{"formula": "Na2CoGaO4", "sg": "C2/m", "xc": "PET-OMat-S+D3(BJ) (machine-learned potential)", "remark": "without LO-TO splitting", "top optical phonon [cm⁻¹]": 564}
{"formula": "NiPt", "sg": "Pm-3m", "xc": "EAM (force field)", "remark": "doubtful: the cell is unstable against strain in DFT", "shear modulus (Hill average) [GPa]": 36.76, "Young's modulus (Hill average) [GPa]": 104.1, "elastic constant C11 [GPa]": 215.8, "elastic constant C12 [GPa]": 202.6, "elastic constant C44 [GPa]": 93.23}
{"formula": "wurtzite magnesium telluride", "sg": "P63mc", "case": "-3.6% isotropic strain within the (0001) plane", "experimental value": "unstrained MgTe (P63mc): a = 4.54, c = 7.395 Å; unstrained MgTe (wurtzite, P63mc): density 3.86 g/cm³ (calculated density)", "xc": "DFT (PBEsol)", "lattice constant a [Å]": 4.398, "lattice constant c [Å]": 7.657, "density [g/cm³]": 3.934, "mean distance to the nearest neighbour [Å]": 2.748, "shortest distance from Mg to its first shell of neighbours [Å]": 2.748, "longest distance from Mg to its first shell of neighbours [Å]": 2.778}
{"formula": "ScPb2NbO6", "sg": "Pmm2", "case": "uniaxial strain ∥ [010]: +1.6%, transverse dimensions constant", "xc": "TPSS", "energy relative to the unstrained cell [meV/atom]": 2.009, "uniaxial stress, positive in tension [GPa]": 3.445}
{"formula": "LiGaTe2 (lithium gallium telluride)", "sg": "R3m", "xc": "DFT (PBE)", "remark": "doubtful", "shear modulus (Hill average) [GPa]": 8.48, "Young's modulus (Hill average) [GPa]": 22.81, "elastic constant C11 [GPa]": 42.45, "elastic constant C12 [GPa]": 28.37, "elastic constant C13 [GPa]": 12.31, "elastic constant C33 [GPa]": 34.57}
{"formula": "NaLaSn2O6", "sg": "Imm2", "xc": "DFT (PBEsol)", "remark": "doubtful", "hole mass (harmonic mean over directions) [m_e]": 1.774}
{"formula": "Sr2HfSnO6", "sg": "P4/m", "xc": "DFT (PBEsol)", "remark": "doubtful", "mean electron mass [electron masses]": 0.47}
{"formula": "Ga (gallium)", "sg": "Cmce", "case": "pressurized to 8 GPa", "experimental value": "Ga (Cmce) at ambient pressure: volume 19.59 Å³/atom (diffraction)", "xc": "DFT (PBE)", "volume [Å³ per atom]": 18}
{"formula": "Na4Au2CTe", "sg": "Amm2", "xc": "PW91", "volume [Å³ per atom]": 25}
{"formula": "cubic calcium zirconate", "sg": "Pm-3m", "case": "same cell size and shape as SrZrO3", "xc": "PBE0@PBE", "calculated band gap [eV]": 5.9}
{"formula": "ordered Sn0.75Si0.25O2", "sg": "R-3", "case": "+1.5% isotropic strain within the (10-10) plane", "xc": "PET-OMat-S (machine-learned potential)", "energy relative to the unstrained cell [meV/atom]": 5.688, "mean in-plane stress, positive in tension [GPa]": 5.600}
{"formula": "Ag2Ni3Sn2", "sg": "C2/m", "case": "uniaxially strained by -0.75% along [010]", "xc": "rSCAN", "density of states within about 0.2 eV of the Fermi level [states/eV per atom]": 0.562, "energy relative to the unstrained cell [meV/atom]": 0.190, "uniaxial stress, positive in tension [GPa]": -0.554}
{"formula": "cubic lead titanate", "sg": "Pm-3m", "case": "relaxed from Pm-3m", "experimental value": "PbTiO3 (tetragonal perovskite, P4mm): bulk modulus 82.4 GPa (powder, 298 K, Birch-Murnaghan fit, K0' fixed at 4, diamond-anvil X-ray diffraction)", "xc": "DFT (PBE)", "bulk modulus [GPa]": 172}
{"formula": "3R-niobium disulfide", "xc": "PBE+D3(BJ)", "volume [Å³ per atom]": 18}
{"formula": "WMo6C7", "sg": "P-6m2", "case": "pressurized to 2 GPa", "xc": "DFT (PBE)", "density of states within about 0.4 eV of the Fermi level [states/eV per atom]": 0.219}
{"formula": "HgInGaTe4", "sg": "I-4", "case": "+0.75% isotropic strain within the (001) plane", "xc": "PET-OMAD-S (machine-learned potential)", "volume [Å³ per atom]": 33}
{"formula": "Sr2HfTiO6", "sg": "Pmm2", "case": "+3% shear strain between [010] and [100]", "xc": "DFT (PBEsol)", "mean electron mass [electron masses]": 1.50}
{"formula": "Rb3MnNiO4", "sg": "Cmcm", "xc": "PBE+U", "lattice constant a [Å]": 6.417, "lattice constant b [Å]": 9.769, "lattice constant c [Å]": 10.91}
{"formula": "AlSc2N3", "sg": "P-3m1", "xc": "DFT (PBEsol)", "calculated smallest direct gap [eV]": 1.765}
{"formula": "AlSb", "sg": "F-43m", "case": "-1.6% uniaxial strain along [110]", "xc": "DFT (PBEsol)", "energy relative to the unstrained cell [meV/atom]": 1.850, "uniaxial stress, positive in tension [GPa]": -1.280}
{"formula": "YScInN3", "sg": "P3m1", "case": "uniaxially strained by -1% along [0001]", "xc": "DFT (PBEsol)", "mean electron mass [electron masses]": 0.47}
{"formula": "InTe (indium monotelluride)", "sg": "P63/mmc", "case": "-1.2% isotropic strain within the (0001) plane", "xc": "PET-OMAD-S+D3(BJ) (machine-learned potential)", "energy relative to the unstrained cell [meV/atom]": 1.811, "mean in-plane stress, positive in tension [GPa]": -0.759}
{"formula": "B4N3P", "sg": "P-6m2", "xc": "MACE-MPA-0+D3(BJ) (machine-learned potential)", "elastic constant C44 [GPa]": 5.90}
{"formula": "Dy12Mn6Al", "sg": "Im-3", "xc": "DFT (PBE)", "energy of formation [eV per atom]": 0.1}
{"formula": "AuBi3", "sg": "Fm-3m", "xc": "DFT-LDA", "remark": "doubtful", "density of states within about 0.2 eV of the Fermi level [states/eV per atom]": 0.663, "mean Fermi velocity [10⁵ m/s]": 7.446}
{"formula": "Au2Bi2PNCl2", "sg": "R3m", "case": "pressurized to 4.5 GPa", "xc": "DFT-LDA", "density of states within about 0.2 eV of the Fermi level [states/eV per atom]": 0.303}
{"formula": "Hf3Nb3C4", "sg": "P3m1", "xc": "r²SCAN+rVV10", "density of states within about 0.2 eV of the Fermi level [states/eV per atom]": 0.590}
{"formula": "B2 MgAg", "case": "pressurized to 4 GPa", "xc": "DFT (PBE)", "density of states within about 0.2 eV of the Fermi level [states/eV per atom]": 0.284, "mean Fermi velocity [10⁵ m/s]": 12.88}
{"formula": "Ge2Al2Te5", "sg": "P-3m1", "case": "at 1 GPa", "xc": "DFT-LDA", "volume [Å³ per atom]": 25}
{"formula": "YSc", "sg": "P-6m2", "case": "-2.4% biaxial strain in the (0001) plane", "xc": "DFT (PBE)", "lowest optical phonon at the zone centre (negative if imaginary) [cm⁻¹]": 104.9}
{"formula": "Zr2Ti3N5", "sg": "C2/m", "case": "+0.75% biaxial strain in the (001) plane", "xc": "DFT-LDA", "calculated band gap [eV]": 0.0}
{"formula": "BiSbSeTe2", "sg": "Cm", "case": "+3% biaxial strain in the (001) plane", "xc": "r²SCAN+D3(BJ)", "lattice constant a [Å]": 21.12, "lattice constant b [Å]": 4.382, "lattice constant c [Å]": 7.243, "density [g/cm³]": 6.675, "mean distance to the nearest neighbour [Å]": 2.973, "shortest distance from Te to its first shell of neighbours [Å]": 2.958}